{"formula": "Th4Co17Ir3", "sg": "P-62m", "xc": "DFT (r2SCAN)", "G [GPa]": 36, "Young's modulus [GPa]": 100}
{"formula": "Au5Al6O12", "sg": "Amm2", "xc": "DFT (r2SCAN)", "G [GPa]": 77, "Young's modulus [GPa]": 202}
{"formula": "Bi8Ge6O23", "sg": "P1", "xc": "r²SCAN+rVV10", "G [GPa]": 45, "Young's modulus [GPa]": 109}
{"formula": "Y2Si2O7", "sg": "P2/c", "xc": "r²SCAN+rVV10", "G [GPa]": 58, "Young's modulus [GPa]": 152, "experiment": "Y2Si2O7 (C2/m): shear modulus 65 GPa; Y2Si2O7 (beta (type C), C2/m): Young's modulus 188 GPa (ceramic, 300 K, nanoindentation)"}
{"formula": "CdPd2Te6", "sg": "R-3", "xc": "r²SCAN+rVV10", "G [GPa]": 19, "Young's modulus [GPa]": 51}
{"formula": "Th3Ni13B2", "sg": "P6/mmm", "xc": "DFT (r2SCAN)", "G [GPa]": 76, "Young's modulus [GPa]": 199}
{"formula": "CaNi15Zn24", "sg": "P-1", "xc": "DFT (r2SCAN)", "G [GPa]": 45, "Young's modulus [GPa]": 119}
{"formula": "FeSi22O44(AsO4)", "sg": "P1", "xc": "DFT (r2SCAN)", "G [GPa]": 40, "Young's modulus [GPa]": 89}
{"formula": "BaLaSbO", "sg": "P4/nmm", "xc": "r²SCAN+rVV10", "G [GPa]": 30, "Young's modulus [GPa]": 76}
{"formula": "Rh5AgSn2", "sg": "Pbam", "xc": "DFT (r2SCAN)", "G [GPa]": 70, "Young's modulus [GPa]": 188}
{"formula": "B-β CsSnI3", "xc": "r²SCAN+rVV10", "G [GPa]": 8, "Young's modulus [GPa]": 22}
{"formula": "Zr3GaC2", "sg": "P63/mmc", "xc": "DFT (r2SCAN)", "G [GPa]": 113, "Young's modulus [GPa]": 272}
{"formula": "Ti5C4O2", "sg": "C2/m", "xc": "DFT (r2SCAN)", "G [GPa]": 150, "Young's modulus [GPa]": 369}
{"formula": "Na3BaMo4O12", "sg": "Im-3", "xc": "DFT (r2SCAN)", "G [GPa]": 109, "Young's modulus [GPa]": 262}
{"formula": "LaPaAl8C8", "sg": "P-1", "xc": "DFT (r2SCAN)", "G [GPa]": 106, "Young's modulus [GPa]": 262}
{"formula": "wurtzite BAs", "sg": "P63mc", "xc": "r²SCAN+rVV10", "G [GPa]": 140, "Young's modulus [GPa]": 316, "experiment": "BAs (cubic, F-43m): Young's modulus 388 GPa (single crystal); BAs (zinc blende, F-43m): shear modulus 128 GPa (single crystal, from measured elastic constants)"}
{"formula": "Fe6Al7", "sg": "R-3m", "xc": "DFT (r2SCAN)", "G [GPa]": 82, "Young's modulus [GPa]": 204}
{"formula": "MgNi8Pt19Ag8", "sg": "P-3m1", "xc": "DFT (r2SCAN)", "G [GPa]": 67, "Young's modulus [GPa]": 181}
{"formula": "Mg4In2N", "sg": "Cmmm", "xc": "DFT (r2SCAN)", "G [GPa]": 47, "Young's modulus [GPa]": 114}
{"formula": "CsTi11Bi3", "sg": "P-3m1", "xc": "r²SCAN+rVV10", "G [GPa]": 21, "Young's modulus [GPa]": 56}
{"formula": "PdTi4Te8", "sg": "P3m1", "xc": "DFT (r2SCAN)", "G [GPa]": 19, "Young's modulus [GPa]": 49}
{"formula": "LiSiB", "sg": "P63mc", "xc": "DFT (r2SCAN)", "G [GPa]": 132, "Young's modulus [GPa]": 290}
{"formula": "InCl", "sg": "P4/nmm", "xc": "r²SCAN+rVV10", "G [GPa]": 5, "Young's modulus [GPa]": 15}
{"formula": "CuTi19N20", "sg": "Imma", "xc": "DFT (r2SCAN)", "G [GPa]": 187, "Young's modulus [GPa]": 462}